Computed values

Q: What does hybrid DFT (HSE06) give for CrPt₂Sn (space group Fm3̄m, #225) (remark: not the ground state; doubtful: it includes the strain energy of another functional's geometry)?
A: The energy of formation is -0.5 eV per atom.

Q: What does DFT (PBEsol) give for CdZn₃S₂Se₂ (space group Cmm2, #35)?
A: The energy of formation is -0.7 eV per atom.

Task: estimate the DFT (PBEsol) result for cubic perovskite CsMgF₃ (initially I4/mcm).
Answer: energy of formation -3.2 eV per atom

Task: estimate the hybrid DFT (HSE06) result for tetragonal YSi₂.
Answer: energy of formation -0.6 eV per atom

Task: estimate the MACE-MPA-0 (machine-learned potential) result for MgZn₃Se₃Te (space group R3m, #160).
Answer: energy of formation -0.8 eV per atom

Task: estimate the DFT (LDA) result for Zn₃TlFeO₆ (space group R3m, #160) (remark: doubtful: it includes the strain energy of another functional's geometry).
Answer: energy of formation -1.5 eV per atom

Q: What does RPA@r²SCAN give for In3AlN3As (space group P3m1)?
A: The energy of formation is -0.2 eV per atom.

Q: What does DFT (r2SCAN) give for Pt₂Co₅Ni₃ (space group P3m1, #156)?
A: The energy of formation is 0.0 eV per atom.

Task: estimate the DFT (PBEsol) result for SrLaAlO₄ (space group I4mm, #107).
Answer: energy of formation -3.2 eV per atom

Q: What does DFT (r2SCAN) give for Fe5Pt4Mn (space group P4/mmm)?
A: The energy of formation is -0.3 eV per atom.

Q: What does rev-vdW-DF2 give for Mg₂Ga₂O₂Se₃ (space group P3̄m1, #164)?
A: The energy of formation is -1.4 eV per atom.

Q: What does MACE-MPA-0 (machine-learned potential) give for Pt2IrNiSi4 (space group Pm)?
A: The energy of formation is -0.7 eV per atom.

Task: estimate the DFT (PBEsol) result for La₅Bi₄As (space group Immm, #71).
Answer: energy of formation -1.1 eV per atom

Q: What does SCAN give for Fe3Co2PtNi6 (space group Pm) (remark: doubtful: it includes the strain energy of another functional's geometry)?
A: The energy of formation is -0.1 eV per atom.

Task: estimate the SevenNet-l3i5 (machine-learned potential) result for MoTi₂Se₃Te₃ (space group P3m1, #156) (remark: doubtful: it includes the strain energy of another functional's geometry).
Answer: energy of formation -0.8 eV per atom

Task: estimate the PET-OMAD-S (machine-learned potential) result for V₅Ta (space group P6̄2m, #189).
Answer: energy of formation 0.3 eV per atom

Q: What does rev-vdW-DF2 give for WTiTe₄ (space group Cmm2, #35)?
A: The energy of formation is -0.3 eV per atom.

Task: estimate the MACE-MPA-0 (machine-learned potential) result for ScSn2TaO6 (space group Fm-3m).
Answer: energy of formation -2.4 eV per atom

Q: What does PET-OMat-S (machine-learned potential) give for MnPtPdCu (space group F4̄3m, #216) (remark: not the ground state)?
A: The energy of formation is -0.3 eV per atom.

Q: What does DFT (r2SCAN) give for WFeIr₂ (space group P4/mmm, #123)?
A: The energy of formation is -0.1 eV per atom.

Task: estimate the PET-MAD-S 1.6 (machine-learned potential) result for KHg₂Cl₅ (space group Immm, #71).
Answer: energy of formation -1.1 eV per atom

Task: estimate the revTPSS result for TiCoCuAl (space group F4̄3m, #216).
Answer: energy of formation -0.4 eV per atom

Q: What does SCAN+rVV10 give for MgHg₂ZnTe₄ (space group R3m, #160)?
A: The energy of formation is -0.4 eV per atom.

Task: estimate the WC result for Au8Ba2Bi3As (space group Pm) (remark: doubtful: it includes the strain energy of another functional's geometry).
Answer: energy of formation -0.3 eV per atom

Q: What does PET-OMAD-S (machine-learned potential) give for Zr₃Bi₂As (space group Cmcm, #63)?
A: The energy of formation is -0.7 eV per atom.

Task: estimate the DFT (PBEsol) result for SrLaCu2In12 (space group I4/mmm).
Answer: energy of formation -0.2 eV per atom

Task: estimate the MACE-MPA-0 (machine-learned potential) result for Sc4SbTe3 (space group P2/c).
Answer: energy of formation -1.1 eV per atom

Task: estimate the DFT (r2SCAN) result for Pd12In3Sn (space group P4/mmm).
Answer: energy of formation -0.5 eV per atom

Task: estimate the rVV10 result for MoOF₄ (space group C2/c, #15) (remark: doubtful: two programs disagree under rVV10).
Answer: energy of formation -2.6 eV per atom
When MoOF4 (P21/c) is measured, the formation enthalpy is -1380 kJ/mol, or -2.384 eV/atom (alkaline hydrolysis calorimetry).

Task: estimate the hybrid DFT (HSE06) result for Ta₂Cu₃ (space group P4/nmm, #129) (remark: doubtful: it includes the strain energy of another functional's geometry).
Answer: energy of formation 0.1 eV per atom

Task: estimate the hybrid DFT (HSE06) result for Ru₂Al₃ (space group I4/mmm, #139).
Answer: energy of formation -0.9 eV per atom

Q: What does vdW-DF-C09 give for Sn₃Hg₃Se₂Te₄ (space group Cm, #8) (remark: doubtful: it includes the strain energy of another functional's geometry)?
A: The energy of formation is -0.3 eV per atom.